DFT results

With HISS, we obtain for the (100) surface of Cs<sub>3</sub>VO<sub>2</sub>S<sub>2</sub> (#44) (13.0 Å film) a CBM depth below vacuum of 1.5 eV.

Calculations on the (100) surface of CdHg4SSe4 (I-4m2) (6.4 Å film) with HSE yield a CBM depth below vacuum of 4.3 eV.

Calculations on the (110) surface of Ba2AuSb (Fm-3m) (8.6 Å film) with HISS yield a CBM depth below vacuum of 2.5 eV.

With HSE, we obtain for the (10-10) surface of AlSiO3 (P-31m) (4.1 Å film) a CBM depth below vacuum of 2.1 eV.

Calculations on the (010) surface of Cd2OS (Cm) (9.7 Å film) with r²SCAN+D3(BJ) yield a CBM depth below vacuum of 4.6 eV.

With r²SCAN, we obtain for the (010) surface of RaAg<sub>2</sub>SnS<sub>4</sub> (#23) (10.8 Å film) a CBM depth below vacuum of 3.9 eV.

With WC, we obtain for the (001) surface of Gd2S3-type yttrium sesquioxide (19.2 Å film) a CBM depth below vacuum of 1.2 eV. In the lab, Y2O3 (Ia-3) shows an electron affinity of 1.84 eV.

Calculations on the (010) surface of Ca<sub>5</sub>As<sub>4</sub>P<sub>4</sub> (#12) (12.1 Å film) with r²SCAN+D3(BJ) yield a CBM depth below vacuum of 2.3 eV.

With HSE06+D3, we obtain for a free-standing 2D crystal of InGaTe<sub>2</sub> (#164) (3 layers) (remark: doubtful) a CBM depth below vacuum of 4.0 eV.

Calculations on the (100) surface of TiS (I41md) (11.2 Å film) with WC yield a CBM depth below vacuum of 4.0 eV.

Calculations on a free-standing 2D crystal of HfSSe (#12) (2 layers) with HISS yield a CBM depth below vacuum of 5.0 eV.

Calculations on the (010) surface of In<sub>3</sub>P<sub>2</sub>As (#9) (18.9 Å film) with DFT-LDA yield a CBM depth below vacuum of 4.6 eV.

With HISS+SOC, we obtain for the (10-10) surface of LaScNiP2 (P63mc) (3.5 Å film) (remark: doubtful: this k-mesh is coarse for a metal) a CBM depth below vacuum of 2.5 eV.

Calculations on a free-standing 2D crystal of Pb<sub>5</sub>S<sub>2</sub>I<sub>6</sub> (#12) (3 layers) with HSE yield a CBM depth below vacuum of 3.8 eV.

Calculations on the (11-20) surface of In<sub>3</sub>GaP<sub>2</sub>Sb<sub>2</sub> (#160) (6.5 Å film) with HSE yield a CBM depth below vacuum of 4.3 eV.

Calculations on the (10-10) surface of alpha-uranic oxide (#164) (9.8 Å film) with GGA-PBEsol yield a CBM depth below vacuum of 5.7 eV.

Calculations on the (10-10) surface of Cd<sub>2</sub>ZnSe<sub>3</sub> (#157) (6.3 Å film) with HISS yield a CBM depth below vacuum of 3.6 eV.

Calculations on the (010) surface of ScInZnSe<sub>3</sub> (#11) (7.8 Å film) with GGA-PBEsol yield a CBM depth below vacuum of 3.7 eV.

Calculations on the (100) surface of In<sub>3</sub>Al<sub>2</sub>AsSb<sub>4</sub> (#5) (19.8 Å film) with DFT-LDA yield a CBM depth below vacuum of 4.1 eV.

With HSE, we obtain for the (100) surface of Li<sub>5</sub>CuO<sub>4</sub> (#2) (6.6 Å film) a CBM depth below vacuum of 2.4 eV.

Calculations on the (001) surface of orthorhombic LaYO3 (Pnma) (8.8 Å film) with r²SCAN yield a CBM depth below vacuum of 1.6 eV.

Calculations on the (001) surface of K<sub>2</sub>TlBr<sub>3</sub> (#71) (20.9 Å film) with HSE yield a CBM depth below vacuum of 1.2 eV.

With rMS-RPBEl, we obtain for the (11-20) surface of LaTlSSe (R3m) (10.7 Å film) a CBM depth below vacuum of 2.3 eV.

With DFT-LDA, we obtain for the (010) surface of B<sub>4</sub>NP<sub>2</sub>As (#8) (6.1 Å film) a CBM depth below vacuum of 4.7 eV.

With r²SCAN+D3(BJ), we obtain for a free-standing 2D crystal of indium sesquitelluride (#1) (1 layer) a CBM depth below vacuum of 4.2 eV.

With GGA-PBEsol, we obtain for the (110) surface of Pb<sub>3</sub>Sn<sub>3</sub>SeTe<sub>5</sub> (#10) (11.6 Å film) a CBM depth below vacuum of 4.2 eV.

With r²SCAN, we obtain for the (010) surface of In<sub>2</sub>PAs (#8) (8.5 Å film) a CBM depth below vacuum of 3.9 eV.

Calculations on the (100) surface of Zn<sub>2</sub>NBr (#33) (6.2 Å film) with HSE yield a CBM depth below vacuum of 3.0 eV.

Calculations on the (11-20) surface of BaAgP (#194) (11.1 Å film) with HSE yield a CBM depth below vacuum of 2.8 eV.

Calculations on the (110) surface of CsKAgSb (#40) (5.1 Å film) with r²SCAN+D3(BJ) yield a CBM depth below vacuum of 1.9 eV.

Calculations on the (11-20) surface of zinc monoxide (#160) (9.7 Å film) with HSE yield a CBM depth below vacuum of 4.0 eV. Experimentally, ZnO (P63mc) has an electron affinity of 4.38 eV ((11-20) face).

Calculations on the (010) surface of IrAsTe (#29) (12.3 Å film) with r²SCAN+D3(BJ) yield a CBM depth below vacuum of 4.4 eV.